DFT results

ScCd$_3$ (Fm$\bar{3}$m, No. 225), at a pressure of 3 GPa by PBEsol => density of states within about 0.2 eV of the Fermi level 0.371 states/eV per atom, mean Fermi velocity 6.871 10⁵ m/s
Ga$_2$SeS, 2D slab, +1% equibiaxial in-plane strain by PBE => electron effective mass 0.19 m_e
gamma-trisilicon tetranitride by PET-MAD-S 1.6 (machine-learned potential) => volume 8 Å³/atom [measured: Si3N4 (P63/m): volume = 10.39 Å³/atom (200 K, diffraction)]
In$_5$ScN$_6$ (P31m, No. 157) by PBEsol => hole mass (harmonic mean over directions) 0.366 m_e
Ga6PAs5 (P3m1), -2.4% biaxial strain in the (10-10) plane by PBEsol => electron effective mass 0.15 m_e
Ca$_3$CdO$_4$ (Cmmm, No. 65), under uniaxial strain of -0.5% in the [100] direction by PBEsol => calculated band gap 2.6 eV
CoGa3 (P42/mnm), -0.5% uniaxial strain along [001] by PBEsol (remark: doubtful: the average over energy may be far from the value at the Fermi level itself, and can even change the other way) => density of states within about 0.4 eV of the Fermi level 0.339 states/eV per atom
trigonal tellurium by PBE+D4 => bulk modulus 38 GPa [measured: bulk modulus = 23 GPa (measurement temperature between 1 and 300 K)]
TiSnS$_2$Se$_2$ (P3m1, No. 156), lattice fixed to that of HfSnS$_2$Se$_2$ by r2SCAN+D3(BJ) => calculated smallest direct gap 0.594 eV
Pd$_4$Al$_3$Si (R3, No. 146) by r2SCAN => formation energy -0.8 eV/atom
KNbO3 (P4mm) by PBEsol => lowest optical phonon at the zone centre (negative if imaginary) -113.4 cm⁻¹, mean electronic relative permittivity 5.806, long-wavelength refractive index (mean over directions) 2.409, birefringence (extraordinary less ordinary index) -0.217 [measured: KNbO3 (Amm2): electronic permittivity = 4.5 (single crystal, at 1060 nm, square of refractive index at 1.06 um), refractive index = 2.33 (at 633 nm); KNbO3 (orthorhombic, Amm2): size of the birefringence = 0.1789 (single crystal, at 532 nm)]
TiHf2NbO8 (P2), +0.75% uniaxial strain along [010] by PBEsol => largest spin moment on one atom 0.421 μB, energy relative to the unstrained cell 0.165 meV/atom, uniaxial stress, positive in tension 0.840 GPa
B$_7$N$_2$P$_3$As$_2$ (Imm2, No. 44) by PBEsol => volume 10 Å³/atom
ScAlN$_2$ (I4$_1$/amd, No. 141) by PET-OMat-S (machine-learned potential) => formation energy -1.5 eV/atom
Sn2GeSe3 (P-3m1), +3% biaxial strain in the (10-10) plane by PBEsol => energy relative to the unstrained cell 12.80 meV/atom, mean in-plane stress, positive in tension 2.602 GPa
B3 aluminium antimonide, biaxially strained by -4.5% in the (001) plane by LDA => static dielectric constant 13 [measured: unstrained AlSb (zincblende, F-43m): static permittivity = 11]
chalcopyrite CuAlS2 (I-42d), +3% uniaxial strain along [100] by PBE => electron effective mass 0.20 m_e [measured: unstrained CuAlS2 (I-42d): electron mass = 0.12 m_e (single crystal, exciton reflectivity analysis)]
ScSbNi$_2$O$_6$ (R3, No. 146) by PBE+U => largest spin moment on one atom 1.770 μB [measured: ordered moment = 1.72 μB (for Ni, 4 K, neutron powder diffraction)]
PbAsO$_3$ (Fm$\bar{3}$m, No. 225), at a pressure of 4 GPa by WC => calculated band gap 0.4 eV
Mg$_2$CdCaS$_4$ (Cm, No. 8) by PW91 => hole mass (harmonic mean over directions) 1.682 m_e
VRhCd2 (Fm-3m) by LDA (remark: doubtful) => density of states within about 0.2 eV of the Fermi level 1.416 states/eV per atom, mean Fermi velocity 1.290 10⁵ m/s
high-temperature tetragonal niobyl phosphate, biaxially strained by -1% in the (001) plane by PBE => lattice constant a 6.416 Å, lattice constant c 4.251 Å, density 3.870 g/cm³, mean distance to the nearest neighbour 1.599 Å, shortest distance from O to its first shell of neighbours 1.536 Å, longest distance from O to its first shell of neighbours 1.756 Å
wurtzite CdTe (P63mc) by LDA => calculated smallest direct gap 0.685 eV [measured: CdTe (P63mc): band gap = 1.47 eV (film, UV-Vis absorption)]
PbSeO3, sheet, -1.5% biaxial strain in its plane by PBEsol => mean distance to the nearest neighbour 1.829 Å, height between the outermost atoms 2.729 Å, shortest distance from Pb to its first shell of neighbours 2.307 Å, longest distance from Pb to its first shell of neighbours 2.600 Å